DFT results

* α-Si3N4, ε_biax = -1.5% in the (0001) plane: GFN1-xTB (tight binding) volume per atom 11 Å³ per atom [expt.: unstrained Si3N4 (P31c): volume 10.49 Å³/atom (diffraction)]
* EuZnF4 in Cmcm: PBE+U volume per atom 15 Å³ per atom
* LaZn3Si2 in P6/mmm: revTPSS volume per atom 17 Å³ per atom
* In3GaO6 in R32, R32 ordering, 50% unlike pairs: PBE formation energy per atom -1.6 eV per atom
* CdZnO2 in R-3m: PBEsol formation energy per atom -1.2 eV per atom
* TiCo2Al2 in I4/mmm, ε_biax = +2% in the (001) plane: PBE magnetic moment per atom 0.5 μB/atom
* Sn3SeO6 in P-1, -0.8% biaxial strain in the (001) plane: LDA theoretical direct band gap 1.763 eV
* BaSrHf2O6 in P4/mmm, uniaxially strained by +0.8% along [100]: AM05 strain energy Es 0.910 meV atom⁻¹, uniaxial stress (tension positive) 2.549 GPa
* MoWO5 in Amm2: PBE volume per atom 13 Å³ per atom
* KFeSe2 in C2/c: PBE (remark: not the ground state) minimum first-shell coordination distance d_min of K 3.477 Å, maximum first-shell bond length around potassium 3.582 Å
* CsCu3S2 in P-3m1, uniaxially strained by -1.5% along [1-100]: PBE softest optical mode frequency at q = 0 (negative if unstable) 51.44 cm-1, orientationally averaged electronic relative permittivity εr,∞ 4.752, static refractive index n(0) averaged over directions 2.180
* MgCo2O3 in Cmc2_1: PBE volume per atom 12 Å³ per atom
* ScMn6Ge6 in P6/mmm: PBE a 5.126 Å, c 8.106 Å [expt.: a = 5.177, c = 8.084 Å]
* Sr2HfRuO6 in I4/m, ε_biax = +1% in the (001) plane: PBEsol magnetic moment per atom 0.2 μB/atom
* TaNbC2 in P-6m2: PET-OMat-S (machine-learned potential) softest optical mode frequency at q = 0 (negative if unstable) 183.9 cm-1
* Ti2NbVO8 in Cmm2, uniaxially strained by +1.2% along [010]: MACE-MPA-0 (machine-learned potential) strain energy Es 1.202 meV atom⁻¹, uniaxial stress (tension positive) 2.807 GPa
* YScGaN3 in Imm2, ε_biax = -3% in the (001) plane: PBE theoretical direct band gap 1.211 eV
* BaCu3Ga4 in P4/mmm, +1% biaxial strain in the (001) plane: PET-OMat-S (machine-learned potential) strain energy Es 0.842 meV atom⁻¹, average of the two in-plane principal stresses (tension taken as positive) 0.680 GPa
* AlB5P6 in Amm2, at 3 GPa: LDA volume per atom 15 Å³ per atom
* Na4CuPdF8 in P-1: r²SCAN+D3(BJ)-ATM maximum site-projected spin moment 0.763 μ_B
* Zn4Se3Te in P3m1: r2SCAN effective mass of electrons 0.13 m₀
* Sn3PtS7Se in R3m, uniaxially strained by +0.5% along [0001]: PBE theoretical E_gap 0.8 eV
* Pb7S2Se5 in C2/m: PBE (remark: doubtful) effective mass of electrons 0.15 m₀
* RuPdSn8 in I-4c2: rev-vdW-DF2 formation energy per atom -0.2 eV per atom